## Mg5Se2Te3 (space group #119)
HSE06 results
K_0: 41 GPa

## Li2MgCdN2 (space group #160), constrained to the Li2MgZnN2 lattice
r²SCAN+D3(BJ) results
computed band-gap energy: 1.35 eV

## Ni5SiAs (space group #123), +1% [001] uniaxial strain, lateral dimensions fixed
PET-OMat-S (machine-learned potential) results
remark: without LO-TO splitting
highest optical phonon frequency at Γ: 309 cm^-1

## Bi2InTe4Cl (space group C2/m)
r2SCAN results
remark: doubtful
average electronic part of the relative permittivity: 12.91
long-wavelength index of refraction (isotropic average): 3.593

## Co4Al3Ge (space group #123), under biaxial strain of -2% in the (001) plane
PBEsol+SOC results
magnetization M: 0.14 μB per atom

## CaAl2C2 (space group #164), under biaxial strain of -2.4% in the (0001) plane
r2SCAN results
a: 3.378 Å
c: 6.312 Å
crystallographic density D_x: 3.144 g/cm³
nearest-neighbor distance averaged over all atoms: 2.140 Å
shortest center-to-vertex distance in the Ca coordination polyhedron: 2.670 Å
longest Ca bond length in the first coordination shell: 3.017 Å

## AgCuSc2Se4 (space group I-42m), +1.5% uniaxial strain along [001]
HLE17 results
computed band-gap energy: 1.66 eV

## LaGaSe2 (space group #4), at a pressure of 1 GPa
r2SCAN results
remark: without LO-TO splitting
highest optical phonon frequency at Γ: 226 cm^-1

## Nb8Hf (space group #139)
SevenNet-0 (machine-learned potential) results
volume: 18.6 A^3/atom

## Au2AlAsS4 (space group #1)
r2SCAN results
remark: doubtful: it relaxed to a cell whose proportions differ from the given one's by over 8%
static dielectric constant ε_0: 8.5

## InSbSSe2 (space group P3m1), +4.5% shear strain between [11-20] and [1-100]
DD-RSH-CAM results
computed band-gap energy: 0.84 eV

## NaCd2AlSe4 (space group #82), at a pressure of 2 GPa
LDA results
volume: 25.5 A^3/atom

## Ti4WZn3 (space group P4/mmm)
r2SCAN results
ΔE_f: -0.19 eV/atom

## Zn3Al (space group #166)
mBEEF results
volume: 14.9 A^3/atom

## WNi3Zn2 (space group #123)
PET-OMat-S (machine-learned potential) results
K_0: 173 GPa

## Sc2Sn (space group #194)
HISS results
density of electronic states g(E) within roughly 0.2 eV on either side of the Fermi level: 1.070 states/eV per atom

## Ga3In2As4Sb (space group Imm2)
WC results
volume: 26.6 A^3/atom

## Ra3SrSe4 (space group Cmmm), on the lattice of Ra3SrS4
PBEsol results
computed band-gap energy: 1.64 eV

## Ti4Al3 (space group #191)
PBEsol results
electrical resistivity at 300 K: 24.6 micro-ohm cm

## RbAlSe2 (space group #140)
GW (G0W0 from HSE06) results
computed band-gap energy: 4.71 eV

## YAlO3 (yttrium monoaluminate) (space group #62)
LDA results
average electronic part of the relative permittivity: 4.160
long-wavelength index of refraction (isotropic average): 2.039
lab value: electronic permittivity 3.625 (orthorhombic distorted perovskite (Pbnm), single crystal, along b, 300 K, spectroscopic ellipsometry), refractive index 1.938 (at 589 nm)

## Co4Ni5 (space group #139)
r2SCAN results
volume: 10.6 A^3/atom

## CoAuP (space group #129)
r²SCAN+rVV10 results
volume: 13.8 A^3/atom

## Ba2IrZnN (space group #123), +2% strain applied along the [110] axis
HISS results
computed band-gap energy: 0.00 eV

## Bi2GeO5 (space group Cmc21), +2% biaxial strain in the (001) plane
r2SCAN results
computed direct gap E_g,dir: 3.125 eV
lab value: Bi2GeO5 (orthorhombic, Cmc21): optical gap 3.35 eV (powder, nanostructure, from absorption edge near 370 nm, nanosheet microflowers, UV-vis diffuse reflectance)

## Ti4AuZnC2 (space group #187)
PBEsol results
computed band-gap energy: 0.00 eV

## Hf2TiN (space group #65)
OFR2 results
volume: 16.1 A^3/atom

## Mg2In2Se3Te2 (space group #164)
PET-OMAD-S+D3(BJ) (machine-learned potential) results
remark: without LO-TO splitting
highest optical phonon frequency at Γ: 292 cm^-1

## TaRu5 (space group #123), constrained to the TaCu5 lattice
HSE06 results
computed band-gap energy: 0.00 eV

## columbite-type tin(IV) oxide, under biaxial strain of +1.6% in the (001) plane
HSE12 results
computed band-gap energy: 3.46 eV
lab value: SnO2 (Pbcn): band gap 3.74 eV (film, optical transmission)

## Ta3V2N5 (space group P-6m2)
SevenNet-0 (machine-learned potential) results
volume: 10.2 A^3/atom

## CuAgB2Se4 (space group #2)
r2SCAN results
density of electronic states g(E) within roughly 0.4 eV on either side of the Fermi level: 0.185 states/eV per atom
max. Γ phonon freq. (computed cell): 1016 cm^-1